formula	symmetry	case	experiment	functional	remark	volume [Å³ per atom]
Al₂NdNi	#63	+1% uniaxial strain along [001]	-	PET-OMat-S (machine-learned potential)	-	19
PtCu	Pmmn	-	-	PET-OMAD-S (machine-learned potential)	-	13
Ba₄NaO₁₂Ta₃	#229	-	-	MACE-MPA-0 (machine-learned potential)	-	15
CdGeI4	C2/m	-	-	r2SCAN+rVV10	-	36
C₈H₂₀Cu₂I₂N₄S₄	#2	at 1 GPa	C8H20Cu2I2N4S4 (P-1) at ambient pressure: volume = 12.75 Å³/atom (296 K, diffraction)	r2SCAN+D3(BJ)	-	11
PbRh2S6	P-31m	-	-	SevenNet-l3i5 (machine-learned potential)	doubtful: it relaxed to a cell whose proportions differ from the given one's by over 8%	20
Nb2W3Mo4	P-3m1	-	-	HISS	-	16
AuPb₄Pt₃Sr₂	#115	-	-	SevenNet-l3i5 (machine-learned potential)	-	27
O₈SbTi₃Zn₂	#166	-	-	hybrid DFT (HSE06)	-	11
MnSi₂Zr₂	#12	-	-	MACE-MPA-0 (machine-learned potential)	-	17
B₄CCl₆O	#160	-	volume = 22.69 Å³/atom (292 K, diffraction)	r2SCAN+rVV10	-	21
Rb₂S₄SeTe	#1	-2.4% uniaxial strain along [001]	-	DFT-PBEsol	-	30
Mg4Cd2STe5	P3m1	-	-	hybrid DFT (HSE06)	-	25
As₃Ba₇N₂	#139	-	-	DFT-PBEsol	-	31
CoGe₂Ni₇Si₂	#6	-2% biaxial strain in the (010) plane	-	DFT-PBEsol	-	11
Ge2SnS2Te	P3m1	-	-	DFT (r2SCAN)	-	25